Computed values

compound; space group; system; method; result; observed
LiRuNiGa; F-43m; -; SevenNet-l3i5 (machine-learned potential); "Poisson's ratio (Hill average) 0.384; longitudinal speed of sound in a polycrystal 5.356 km/s; transverse speed of sound in a polycrystal 2.325 km/s; elastic Debye temperature 336.0 K"; -
Ni4InSb; F-43m; -; MACE-MPA-0 (machine-learned potential); "Poisson's ratio (Hill average) 0.436; longitudinal speed of sound in a polycrystal 4.075 km/s; transverse speed of sound in a polycrystal 1.376 km/s; elastic Debye temperature 191.3 K"; -
Ti3Pb; Pm-3n; -; MACE-MPA-0 (machine-learned potential); "Poisson's ratio (Hill average) 0.339; longitudinal speed of sound in a polycrystal 4.468 km/s; transverse speed of sound in a polycrystal 2.206 km/s; elastic Debye temperature 278.7 K"; -
HfFeIrAl; F-43m; -; PET-OMat-S (machine-learned potential); "Poisson's ratio (Hill average) 0.280; longitudinal speed of sound in a polycrystal 5.063 km/s; transverse speed of sound in a polycrystal 2.797 km/s; elastic Debye temperature 378.8 K"; -
LiTaFeSn; F-43m; -; MACE-MPA-0 (machine-learned potential); "Poisson's ratio (Hill average) 0.291; longitudinal speed of sound in a polycrystal 5.380 km/s; transverse speed of sound in a polycrystal 2.922 km/s; elastic Debye temperature 401.3 K"; -
TiPdNiAl; F-43m; -; MACE-MPA-0 (machine-learned potential); Poisson's ratio (Hill average) 0.410; -
MoNi3; Pm-3m; -; SevenNet-l3i5 (machine-learned potential); "Poisson's ratio (Hill average) 0.394; longitudinal speed of sound in a polycrystal 5.916 km/s; transverse speed of sound in a polycrystal 2.473 km/s; elastic Debye temperature 364.8 K"; -
Mg3ZnSe4; P-43m; -; PET-MAD-S 1.6 (machine-learned potential); "Poisson's ratio (Hill average) 0.325; longitudinal speed of sound in a polycrystal 4.576 km/s; transverse speed of sound in a polycrystal 2.331 km/s; elastic Debye temperature 264.5 K"; -
bcc wolfram; -; -; WC; "Poisson's ratio (Hill average) 0.294; longitudinal speed of sound in a polycrystal 5.323 km/s; transverse speed of sound in a polycrystal 2.875 km/s; elastic Debye temperature 380.4 K"; Poisson's ratio = 0.28 (wire), longitudinal speed of sound = 5.2 km/s (298 K), transverse speed of sound = 2.89 km/s (polycrystal, 295 K), Debye temperature = 315 K (average value)
C15 ZrV2; Fd-3m; -; DFT (PBEsol); "Poisson's ratio (Hill average) 0.457; longitudinal speed of sound in a polycrystal 5.019 km/s; transverse speed of sound in a polycrystal 1.418 km/s; elastic Debye temperature 191.5 K"; Debye temperature = 219 K (Laves phase, calorimetric)
HfCr2; Fd-3m; -; HISS; "Poisson's ratio (Hill average) 0.396; longitudinal speed of sound in a polycrystal 5.160 km/s; transverse speed of sound in a polycrystal 2.140 km/s; elastic Debye temperature 296.9 K"; -
ordered Co2FeAl0.5Ga0.5; P4/mmm; 1 + 1 superlattice; r2SCAN meta-GGA; "Poisson's ratio (Hill average) 0.264; longitudinal speed of sound in a polycrystal 6.574 km/s; transverse speed of sound in a polycrystal 3.723 km/s; elastic Debye temperature 548.2 K"; -
cubic zirconium(IV) carbide; -; -; DFT (PBEsol); "Poisson's ratio (Hill average) 0.209; longitudinal speed of sound in a polycrystal 8.312 km/s; transverse speed of sound in a polycrystal 5.043 km/s; elastic Debye temperature 710.3 K"; Poisson's ratio = 0.19 (cubic), longitudinal speed of sound = 8.24 km/s (298 K), Debye temperature = 699 K (experimental value quoted from Chang)
rock-salt indium monoarsenide; -; -; r2SCAN meta-GGA; "Poisson's ratio (Hill average) 0.302; longitudinal speed of sound in a polycrystal 4.112 km/s; transverse speed of sound in a polycrystal 2.191 km/s; elastic Debye temperature 256.3 K"; "InAs (F-43m): Poisson's ratio = 0.28 (polycrystal), longitudinal speed of sound = 4.2 km/s, transverse speed of sound = 2.35 km/s; InAs (sphalerite, F-43m): Debye temperature = 249 K (0 K)"
KFeO3; Pm-3m; -; CHGNet 0.3.0 (machine-learned potential); "Poisson's ratio (Hill average) 0.291; longitudinal speed of sound in a polycrystal 7.071 km/s; transverse speed of sound in a polycrystal 3.841 km/s; elastic Debye temperature 554.5 K"; -
Pt4CoNi; P4/nmm; 2 + 2 superlattice; DFT (PBEsol); "Poisson's ratio (Hill average) 0.323; longitudinal speed of sound in a polycrystal 4.708 km/s; transverse speed of sound in a polycrystal 2.407 km/s; elastic Debye temperature 336.1 K"; -
purple plague (gold dialuminide); -; -; DFT (PBEsol); "Poisson's ratio (Hill average) 0.338; longitudinal speed of sound in a polycrystal 4.713 km/s; transverse speed of sound in a polycrystal 2.332 km/s; elastic Debye temperature 297.3 K"; Debye temperature = 192 K (from 197Au recoil-free fraction, Mössbauer recoil-free fraction)
Cr3Au; Pm-3n; -; SevenNet-0 (machine-learned potential); "Poisson's ratio (Hill average) 0.414; longitudinal speed of sound in a polycrystal 4.589 km/s; transverse speed of sound in a polycrystal 1.758 km/s; elastic Debye temperature 248.9 K"; -
YLa3O; Pm-3m; -; SevenNet-l3i5 (machine-learned potential); "Poisson's ratio (Hill average) 0.369; longitudinal speed of sound in a polycrystal 3.475 km/s; transverse speed of sound in a polycrystal 1.583 km/s; elastic Debye temperature 174.6 K"; -
fluorite-type platinum dialuminide; Fm-3m; -; DFT (PBEsol); "Poisson's ratio (Hill average) 0.363; longitudinal speed of sound in a polycrystal 4.924 km/s; transverse speed of sound in a polycrystal 2.281 km/s; elastic Debye temperature 297.0 K"; -
HfFeAg4; F-43m; -; SevenNet-0 (machine-learned potential); "Poisson's ratio (Hill average) 0.402; longitudinal speed of sound in a polycrystal 4.141 km/s; transverse speed of sound in a polycrystal 1.674 km/s; elastic Debye temperature 214.3 K"; -
WCo4Cu; F-43m; -; EAM (force field); "Poisson's ratio (Hill average) 0.324; longitudinal speed of sound in a polycrystal 5.032 km/s; transverse speed of sound in a polycrystal 2.567 km/s; elastic Debye temperature 370.6 K"; -
ordered ZnSn0.5Ge0.5As2; I-4; 1 + 1 superlattice; PET-OMAD-S (machine-learned potential); "Poisson's ratio (Hill average) 0.273; longitudinal speed of sound in a polycrystal 4.390 km/s; transverse speed of sound in a polycrystal 2.454 km/s; elastic Debye temperature 282.9 K"; -
NiAl2; Fm-3m; -; r2SCAN meta-GGA; "Poisson's ratio (Hill average) 0.294; longitudinal speed of sound in a polycrystal 6.921 km/s; transverse speed of sound in a polycrystal 3.739 km/s; elastic Debye temperature 505.0 K"; -